Simulation summary

According to HSE06+D3(BJ), Mo3VS8 (space group P-6m2) (-0.75% biaxial strain in the (0001) plane) has a maximum atom-resolved spin moment of 1.086 μ_B.

According to mBEEF, Cs2RuF6 (space group Fm-3m) has a maximum atom-resolved spin moment of 1.569 μ_B.

According to r²SCAN, MnAs2O6 (space group P-31m) (on the lattice of MnSb2O6) has a maximum atom-resolved spin moment of 4.616 μ_B.

At the HSE level, MnTe (space group F-43m) (remark: not the ground state) shows a maximum atom-resolved spin moment of 4.514 μ_B. When MnTe (hexagonal NiAs type, P63/mmc) is measured, the ordered moment is 4.8 μB (for Mn, neutron diffraction).

According to HSE, Gd2O2Te (space group I4/mmm) has a maximum atom-resolved spin moment of 6.859 μ_B.

At the GGA-PBEsol level, LiY2RuO6 (space group P21/c) shows a maximum atom-resolved spin moment of 1.893 μ_B.

According to r²SCAN+D4, oxygen (space group P4_2/mnm) (at 6 GPa) has a maximum atom-resolved spin moment of 0.829 μ_B and a median optical transition energy E_med of 15.38 eV.

At the N12-SX level, C14H24N2NiO15P4 (space group C2/c) (+2% biaxial strain in the (001) plane, other dimensions held) shows a maximum atom-resolved spin moment of 1.704 μ_B.